formula	space group	system	functional	remark	result	experiment
MgPd8	I4/mmm	(100) face, 12.4 Å thin film	r²SCAN	-	specific surface energy 1.8 J/m^2	-
Hf2ZrTiO8	P-42m	neutral F interstitial, 24-atom cell	GGA-PBEsol	-	net magnetic moment of the simulation cell (spin only) 0.994 Bohr magnetons; max. atomic spin moment m_s 0.102 Bohr magnetons	-
Au7Cu2	P-62m	(10-10) face, 20.0 Å thin film	vdW-DF-cx	-	work function 5.2 eV	-
Ta4Co5	I4/mmm	(100) face, 12.0 Å thin film	HSE06	-	calculated energy band gap 0.0 eV	-
Sc3Rh2Ag	P4/mmm	(110) face, 6.8 Å thin film	BEEF-vdW	doubtful: it includes the strain energy of another functional's geometry	specific surface energy 1.3 J/m^2	-
TiTaMo2	P4mm	(110) face, 6.7 Å thin film	r²SCAN+SOC	-	DOS within ~0.2 eV of E_F 1.196 states/eV per atom	-
rock-salt CdS	-	Gd incorporated on the Cd sublattice, 1 of 16 replaced	r²SCAN	-	calculated largest eigenvalue gap in the neighborhood of the Fermi level 0.738 eV; calculated highest occupied to lowest unoccupied eigenvalue gap 0.000 eV	undoped CdS (phase not stated): band gap = 2.4 eV (bulk macrocrystals)
CaIrO3	Pnma	(001) face, 7.9 Å thin film	HSE06	-	calculated energy band gap 0.0 eV	bulk CaIrO3 (post-perovskite, Cmcm): band gap = 0.34 eV (resistivity)